1. NbOF3 in #79: r2SCAN ΔEf -3.2 eV per atom
2. Cu5Ni2O7 in #12: r2SCAN ΔEf -0.8 eV per atom
3. Rb2AgFeCl6 in #166: r2SCAN+U+rVV10 ΔEf -1.5 eV per atom
4. Co2F7 in P1: r2SCANh ΔEf -2.0 eV per atom
5. Li9BN4 in #12: HSE06 ΔEf -0.6 eV per atom
6. CoTeO4 in #14: r2SCAN+U+rVV10 ΔEf -1.3 eV per atom
7. FeAl3O6 in #146: r2SCAN+U ΔEf -2.9 eV per atom
8. Li2CrHO2 in #71: r2SCAN ΔEf -1.8 eV per atom
9. LaRh3Si2 in #191: r2SCAN ΔEf -1.1 eV per atom
10. Co9Ni7H4 in P-3m1: r2SCAN ΔEf 0.0 eV per atom
11. Ta4PtP in #124: r2SCAN ΔEf -0.6 eV per atom
12. KSc(SO4)2 in P-3: r2SCAN ΔEf -2.2 eV per atom
13. orthorhombic perovskite CaTiO3: r2SCAN+U ΔEf -3.5 eV per atom; vs measured: formation enthalpy -1661 kJ/mol, or -3.442 eV/atom (298 K, Kubaschewski's thermochemical tables)
14. Cs2TlSrBr5 in P21: r2SCAN ΔEf -1.9 eV per atom
15. PbB6O4N4 in C2: r2SCAN ΔEf -1.8 eV per atom
16. CsTlHfO3 in P21/m: HSE06 ΔEf -2.3 eV per atom
17. K3FeO4 in #121: PBE ΔEf -1.4 eV per atom
18. K2Mg(CO3)2 in #164: r2SCAN+rVV10 ΔEf -2.1 eV per atom
19. LiMn2AgAs2 in #129: r2SCAN ΔEf -0.5 eV per atom
20. ScFe6Co6 in #71: r2SCAN ΔEf -0.1 eV per atom
21. SrZn5 in #191: r2SCAN ΔEf -0.2 eV per atom
22. Na2Hf2Bi2O in I4/mmm: r2SCAN ΔEf -1.1 eV per atom
23. Lu3O4I in #123: r2SCAN ΔEf -3.3 eV per atom
24. U9Ge2C8 in I4/mmm: PBE ΔEf -0.1 eV per atom
25. NaNiInF6 in #102: r2SCAN+U ΔEf -2.7 eV per atom
26. ZnSc2Se4 in #227: r2SCAN+rVV10 ΔEf -1.6 eV per atom
27. RbKLiAlF6 in F-43m: PBE ΔEf -3.2 eV per atom
28. RbCrZrF7 in #38: r2SCAN+U ΔEf -3.5 eV per atom
29. LiRuSe2 in #8, NSP calculation: r2SCAN ΔEf -0.6 eV per atom
30. alpha-SnS in #62: r2SCAN+rVV10 ΔEf -0.5 eV per atom; vs measured: formation enthalpy -100 kJ/mol, or -0.518 eV/atom (298 K)
31. SrLu4O7 in #8: r2SCAN ΔEf -3.6 eV per atom
32. VB2 in #166: r2SCAN ΔEf -0.7 eV per atom; vs measured: VB2 (hexagonal, P6/mmm): formation enthalpy -203.9 kJ/mol